Simulation summary

We ran DFT-PBE on CuIn (space group Imma) and found that its D(E) averaged from about 0.2 eV below to about 0.2 eV above EF is 0.295 states/eV per atom and its average Fermi velocity is 10.32 10⁵ m/s.
When HfRuMoN₃ (space group I4mm) is calculated with DFT-PBEsol, the density is 10.87 g/cm3, the average nearest-neighbor distance is 2.029 Å, the unit-cell edge length a is 3.124 Å, the lattice parameter c is 13.08 Å and the Ru-site bond length averaged over the 6 nearest neighbours is 2.215 Å.
We ran DFT-PBEsol on alpha-NaVO3 (space group C2/c) (-0.5% biaxial strain in the (100) plane) and found that its E_strain is 0.196 meV/atom and its mean in-plane stress σ∥ (positive = tensile) is -0.281 GPa.
When Ga₃N₂P (space group P3m1) is calculated with DFT-PBE, the formation enthalpy is -0.18 eV/atom.
We ran DFT-PBEsol on strontium magnesium tungstate (space group I4/m) and found that its CBM effective mass is 1.16 mₑ.
When TiSn₃S₈ (space group R3̄m) (in the ZrSn₃S₈ lattice) is calculated with DFT-PBE, the calculated min. direct gap is 0.549 eV.
When InAlO₃ (space group P6₃/mmc) (under uniaxial strain of +0.5% in the [0001] direction) is calculated with PET-OMat-S (machine-learned potential), the atomic volume is 11.3 Å3/atom.
We ran GLLB-SC on GeSi3O8 (space group P-4m2) (at 9 GPa) and found that its CBM effective mass is 0.67 mₑ.
We ran DFT-r2SCAN on AuTe2I (space group Pmma) (+1.5% shear strain between [010] and [100]) and found that its E_strain is 0.083 meV/atom and its τ_shear is 0.053 GPa.
We ran DFT-r2SCAN on ZrSiC2 (space group P63mc) and found that its atomic volume is 13.3 Å3/atom.
We ran PET-OMat-S (machine-learned potential) on NaMgSb (space group P4/nmm) and found that its atomic volume is 28.0 Å3/atom. Experiment gives it a volume of 27.57 Å³/atom (diffraction).
We ran DFT-r2SCAN on Al₃PAsSb (space group Cm) and found that its calculated energy band gap is 1.16 eV.
When wurtzite gallium monophosphide (space group P6₃mc) is calculated with r2SCAN+D4, the atomic volume is 20.0 Å3/atom. In experiments on GaP (F-43m), the volume is 20.24 Å³/atom (diffraction).
When Sr₂ZrSnO₆ (space group C2/m) is calculated with DFT (LDA), the directional harmonic mean hole mass ⟨1/mh*⟩⁻¹ is 2.148 mₑ, the Voigt–Reuss–Hill shear modulus is 73.65 GPa, the VRH Young's modulus is 193.0 GPa, the isotropic Poisson ratio (VRH) is 0.310 and the longitudinal wave velocity of the polycrystalline aggregate is 6.666 km s⁻¹.
We ran DFT-PBE on GeSn₂N₄ (space group P2₁/m) and found that its density is 5.565 g/cm3, its average nearest-neighbor distance is 1.942 Å, its unit-cell edge length a is 8.621 Å, its unit cell dimension b is 3.342 Å, its lattice parameter c is 8.691 Å and its β (conventional cell) is 119.3 degrees.
When ScIn₂P₂As (space group P6̄m2) (at p = 1.5 GPa) is calculated with PBE+D3(BJ), the ΔV/V is -4.282 %.
We ran PET-OMAD-S+D3(BJ) (machine-learned potential) on ordered Ga₀.₅Al₀.₅Sb (space group R3m) ((0001) in-plane biaxial strain of -2%) and found that its E_strain is 8.345 meV/atom and its mean in-plane stress σ∥ (positive = tensile) is -2.425 GPa.
When Sc2Se2Te (space group R-3m) is calculated with rev-vdW-DF2, the directional harmonic mean hole mass ⟨1/mh*⟩⁻¹ is 0.256 mₑ.
When alpha-elemental tin is calculated with DFT (LDA), the isotropic Poisson ratio (VRH) is 0.247, the HV (empirical estimate) is 4.199 GPa, the longitudinal wave velocity of the polycrystalline aggregate is 3.720 km s⁻¹, the polycrystalline transverse sound velocity is 2.156 km s⁻¹ and the elastic-constant Debye temperature TD is 222.2 K. When it is measured, the Debye temperature is 210 K (gray, calorimetric, low-temperature limit). When Sn (I41/amd) is measured, the Poisson's ratio is 0.33 (293 K, annealed), the Knoop hardness is 7.1 kgf/mm² (100 g load, mechanically polished), the longitudinal speed of sound is 3.32 km/s (298 K) and the transverse speed of sound is 1.67 km/s (polycrystal, 295 K).
When a 2D slab of MoSSe (+3.6% uniaxial strain along the shortest lattice vector) is calculated with PET-OMAD-S (machine-learned potential) (remark: without LO-TO splitting), the highest optical phonon frequency at Γ is 426 cm-1.
When WSSe (space group P3̄m1) (under uniaxial strain of -1% in the [112̄0] direction) is calculated with PBE+D3(BJ) (remark: doubtful), the CBM effective mass is 0.49 mₑ.
We ran DFT-PBEsol on ordered Cs₀.₅K₀.₅HF₂ (space group I422) and found that its atomic volume is 16.1 Å3/atom.
When HfVO₄ (space group Cm) is calculated with PW91, the largest on-site spin moment is 0.975 μ_B.
We ran PBEsol+U on ScBi₂FeO₆ (space group R3) ((0001) in-plane biaxial strain of +2.25%) (remark: not the ground state) and found that its largest on-site spin moment is 4.236 μ_B.
We ran PET-MAD-S 1.6 (machine-learned potential) on InAlGaAs3 (space group Cm) and found that its lowest zone-center optical phonon frequency (negative if imaginary) is 48.55 cm-1.
When PdFe (space group R3̄m) is calculated with DFT-PBEsol, the c-axis Drude plasma frequency is 5.484 eV and the out-of-plane (c-axis) ρλ product is 12.56 10⁻¹⁶ Ω m².
When Ba₂LaNbO₆ (space group C2/m) ((010) in-plane biaxial strain of -0.75%) is calculated with AM05, the CBM effective mass is 0.75 mₑ.
We ran PBEsol+D3 on ordered CdS₀.₅Se₀.₅ (space group P4/mmm) (under uniaxial strain of -1.6% in the [001] direction) (remark: without LO-TO splitting) and found that its highest optical phonon frequency at Γ is 243 cm-1.
We ran DFT-PBE on Hf2Ta3WC6 (space group C2) and found that its unit-cell edge length a is 5.525 Å, its unit cell dimension b is 9.577 Å, its lattice parameter c is 5.520 Å, its density is 13.94 g/cm3, its average nearest-neighbor distance is 2.234 Å and its β (conventional cell) is 109.5 degrees.
When Ba₂ScNbO₆ (space group P4/mmm) is calculated with DFT-r2SCAN, the calculated energy band gap is 0.87 eV.
We ran DFT-r2SCAN on AgGa3 (space group P63/mmc) (remark: doubtful) and found that its D(E) averaged from about 0.2 eV below to about 0.2 eV above EF is 0.336 states/eV per atom.
When NdPt5 (space group P6/mmm) is calculated with DFT-PBE, the unit-cell edge length a is 5.415 Å, the lattice parameter c is 4.432 Å, the density is 16.52 g/cm3, the average nearest-neighbor distance is 2.779 Å, the shortest center-to-vertex distance in the Nd coordination polyhedron is 3.126 Å and the distance from neodymium to the furthest atom in its first coordination sphere is 3.499 Å. In experiments on it, a = 5.346, c = 4.392 Å (diffraction).